compound & symmetry & case & functional & remark & heat of formation [eV per atom] & measured \\
\hline
BaGe$_2$Rh$_2$ & I4/mmm & - & DFT (r2SCAN) & doubtful: it includes the strain energy of another functional's geometry & -0.81 & - \\
gamma-magnesium hydride & Pbcn & relaxed from Pca21 & DFT (r2SCAN) & - & -0.26 & MgH2 (P42/mnm): formation enthalpy -75.3 kJ/mol, or -0.26 eV/atom (298.15 K) \\
B33 CuZr & - & - & DFT (r2SCAN) & - & -0.14 & - \\
Cd3S2Se & I-4m2 & - & DFT (PBE) & - & -0.64 & - \\
PPt$_2$SnY & P4/nmm & - & DFT (PBEsol) & - & -0.89 & - \\
MoP & P63/mmc & started as P63/mmc & WC & - & -0.71 & - \\
Al$_2$B$_3$GaP$_6$ & P3m1 & - & DFT-LDA & - & -0.23 & - \\
Ge5Si & I-4m2 & - & DFT-LDA & doubtful: it includes the strain energy of another functional's geometry & 0.01 & - \\
lutetium hafnate pyrochlore & - & - & SevenNet-0 (machine-learned potential) & - & -3.59 & - \\
C$_3$Hf$_2$Ti & I4/mmm & - & optB86b-vdW & - & -0.99 & - \\
InSc2AlN4 & I-4m2 & - & AM05 & - & -1.29 & - \\
M-yttrium tantalate & C2/c & - & DFT-LDA & doubtful: it includes the strain energy of another functional's geometry & -3.76 & formation enthalpy -2067 kJ/mol (powder, 298 K, oxide melt solution calorimetry) \\